calcite-type CoCO3 was studied in r2SCAN0, where its spin moment of cobalt equals 2.68 Bohr magnetons.
Within optB88-vdW, orthorhombic In4Se3 (Pnnm) is found to have a computed minimum direct energy gap of 0.11 eV. Experiment gives In4Se3 (Pnnm) a band gap of 0.65 eV.
C40 TaSi2 (P6422) was studied in BLYP, where its net magnetization equals 0.00 μB/atom.
zircon-type HoVO4 was studied in MS2, where its average volume per atom equals 13.0 Å3/atom. When it is measured, the volume is 13.30 Å³/atom (diffraction).